Calculations on InSbO3 in R3m with PET-OMat-S (machine-learned potential) yield a volume of 16.5 Å³ per atom.

With r2SCAN meta-GGA, we obtain for trigonal VTiZr2N4 in P3m1, No. 156 a formation energy of -1.57 eV per atom.

With vdW-DF3-opt1, we obtain for trigonal PtSrTeO6 in P312, No. 149 (-3% biaxial strain in the (0001) plane) a volume of 13.8 Å³ per atom.

Calculations on cubic ZnCo4Sc in F-43m, No. 216 with DFT (PBEsol) yield a magnetic moment of 0.73 μB per atom.

With HSE06 hybrid DFT, we obtain for cubic InCuC4N4 in P-43m, No. 215 (remark: doubtful: it includes the strain energy of another functional's geometry) a formation energy of 0.40 eV per atom.

Calculations on rhombohedral BiFeO3 in R3c with vdW-DF-cx (remark: doubtful: it includes the strain energy of another functional's geometry) yield a formation energy of -1.38 eV per atom.

Experimentally, LiNbO3 (R-3) has a = 5.212, c = 14.356 Å (powder, Powder X-ray Rietveld refinement). Experimentally, LiNbO3 (trigonal 3m, R3c) has a density of 4.64 g/cm³ (single crystal). Calculations on ilmenite lithium niobate with HSE06 hybrid DFT yield a lattice constant a of 5.198 Å, a lattice constant c of 14.29 Å, a density of 4.404 g/cm³, a mean distance to the nearest neighbour of 1.931 Å, a shortest distance from O to its first shell of neighbours of 1.875 Å and a longest distance from O to its first shell of neighbours of 2.265 Å.

Calculations on tetragonal AuCs3Cl2 in I4/mmm, No. 139 with N12 yield a lowest optical phonon at the zone centre (negative if imaginary) of -44.25 cm⁻¹.

Calculations on rhombohedral CoCr3Nb2 in R-3m, No. 166 with DFT (PBEsol) yield a calculated band gap of 0.00 eV.

With GAM, we obtain for rhombohedral ordered InAs0.8Sb0.2 in R3m, No. 160 a volume of 32.5 Å³ per atom.

Calculations on CuNb2S6 in P-1 with PBEsol+SOC yield a density of states within about 0.4 eV of the Fermi level of 0.318 states/eV per atom.

Calculations on tetragonal Al2InPdBa in I4mm, No. 107 with r2SCAN meta-GGA yield a formation energy of -0.55 eV per atom.

With DFT-LDA, we obtain for IrOI2 in Immm a density of states within about 0.2 eV of the Fermi level of 0.619 states/eV per atom and a mean Fermi velocity of 5.030 10⁵ m/s.

Experiment gives BaSnO3 (Pm-3m) a band gap of 2.95 eV (cubic perovskite, single crystal, optical transmission). With HSE06 hybrid DFT, we obtain for cubic barium stannate a calculated band gap of 2.48 eV.

With MACE-MPA-0 (machine-learned potential), we obtain for tetragonal RuTi3 in P4/mmm, No. 123 a volume of 15.8 Å³ per atom.

Calculations on K2CdSnS4 in I-42m (+1.5% biaxial strain in the (110) plane) with r2SCAN meta-GGA yield a strain normal to the (110) plane of -0.984 %.

With N12, we obtain for cubic CuTi3 in Pm-3n, No. 223 a formation energy of -0.01 eV per atom.

With HSE06 hybrid DFT, we obtain for tetragonal CdCuAgSiSe4 in I-4, No. 82 a formation energy of -0.50 eV per atom.

As measured, unstrained Co2Nb (Fd-3m) has a volume of 12.95 Å³/atom (diffraction). With HSE06 hybrid DFT, we obtain for C15 Co2Nb (+2% biaxial strain in the (001) plane) a volume of 12.6 Å³ per atom.

Calculations on orthorhombic CoMnB in Ima2, No. 46 with DFT-LDA yield a volume of 8.4 Å³ per atom.

Calculations on tetragonal Al4CuIr in I422, No. 97 with MS-PBEl yield a formation energy of -0.47 eV per atom.

Calculations on orthorhombic In3Ga2As3Sb2 in Imm2, No. 44 with PET-MAD-S 1.6 (machine-learned potential) yield a shear modulus (Hill average) of 27.06 GPa, a Young's modulus (Hill average) of 69.22 GPa, a Poisson's ratio (Hill average) of 0.279, a Vickers hardness (empirical estimate) of 4.086 GPa, a longitudinal speed of sound in a polycrystal of 3.992 km/s and a transverse speed of sound in a polycrystal of 2.210 km/s.

With DFT (PBEsol), we obtain for rhombohedral HfBaAs2 in R-3m, No. 166 an elastic constant C13 of 52.34 GPa, an elastic constant C33 of 133.1 GPa, an elastic constant C44 of 58.00 GPa, a Poisson's ratio (Hill average) of 0.260, a longitudinal speed of sound in a polycrystal of 4.042 km/s and a transverse speed of sound in a polycrystal of 2.303 km/s.

Calculations on tetragonal potassium tetrafluorogallate in P4/mmm, No. 123 with HSE06 hybrid DFT yield a formation energy of -2.86 eV per atom.